Computed values

Crystal & Symmetry & Theory & Remark & Highest-frequency Γ mode without LO–TO splitting [cm^-1] & expt. \\
\hline
Na₅SbS₄Cl₂ & No. 38 & r2SCAN+rVV10 & without LO-TO splitting & 384 & - \\
dimagnesium titanate & No. 91 & r²SCAN & without LO-TO splitting & 729 & Mg2TiO4 (alloy, Fd-3m): highest zone-centre phonon = 728 cm⁻¹ (Raman spectroscopy) \\
Tl₃InCl₄ & No. 229 & r2SCAN+rVV10 & without LO-TO splitting & 101 & - \\
MgGa₂Te₄ & No. 121 & r²SCAN & without LO-TO splitting & 256 & - \\
CdSnSiS₄ & No. 82 & r2SCAN+rVV10 & without LO-TO splitting & 508 & - \\
indium monochloride & No. 63 & r²SCAN & without LO-TO splitting & 134 & - \\
NaWO₂N & No. 19 & r2SCAN+rVV10 & without LO-TO splitting & 1081 & - \\
K₅BiMoO₄ & No. 4 & r²SCAN & without LO-TO splitting & 920 & - \\
lead aluminate & No. 40 & r²SCAN & without LO-TO splitting & 892 & - \\
K2MoSe4 & P21/m & r2SCAN+rVV10 & without LO-TO splitting & 357 & - \\
Rb₂ThF₆ & No. 189 & r2SCAN+rVV10 & without LO-TO splitting & 447 & - \\
Li₂ZnSe₂ & No. 10 & r²SCAN & without LO-TO splitting & 385 & - \\
Ca2ScNbO6 & R3 & r²SCAN & without LO-TO splitting & 800 & - \\
PbP2O7 & P212121 & r²SCAN & without LO-TO splitting & 1237 & - \\
NaBiTe2 & R-3m & r2SCAN+rVV10 & without LO-TO splitting & 148 & - \\
LiLaTe₂ & No. 14 & r2SCAN+rVV10 & without LO-TO splitting & 353 & - \\
lithium sulfocyanate & No. 12 & r²SCAN & without LO-TO splitting & 2110 & - \\
LiPbLaSe3 & Imm2 & r2SCAN+rVV10 & without LO-TO splitting & 184 & - \\
Sr₂BN₂(N₃) & No. 12 & HSE & without LO-TO splitting & 2175 & - \\
Ba3Ga2N4 & Pnna & r²SCAN & without LO-TO splitting & 611 & - \\
lead(II) tellurite & No. 14 & r2SCAN+rVV10 & without LO-TO splitting & 744 & - \\
K₂NaBP₂ & No. 72 & r²SCAN & without LO-TO splitting & 607 & - \\
NbO2I & P4mm & r2SCAN+rVV10 & without LO-TO splitting & 483 & - \\
Sb₃S₄Cl & No. 11 & r2SCAN+rVV10 & without LO-TO splitting & 341 & - \\
KNaBe₂F₆ & No. 1 & r2SCAN+rVV10 & without LO-TO splitting & 937 & - \\
SrTh2N2F4 & I4/mmm & r2SCAN+rVV10 & without LO-TO splitting & 620 & - \\
Tc₃SnAs₆ & No. 64 & r2SCAN+rVV10 & without LO-TO splitting & 328 & - \\
Ba₂GeP₂ & No. 14 & r2SCAN+rVV10 & without LO-TO splitting & 368 & - \\
tetragonal Rb₂KScF₆ & - & r²SCAN & without LO-TO splitting & 507 & highest zone-centre phonon = 506 cm⁻¹ (Raman scattering) \\
lithium aluminum hexafluoride & No. 12 & r²SCAN & without LO-TO splitting & 651 & - \\
Tl₂AcAgTe₃ & No. 160 & r2SCAN+rVV10 & without LO-TO splitting & 146 & - \\
zinc(II) selenocyanate & No. 92 & r²SCAN & without LO-TO splitting & 2204 & - \\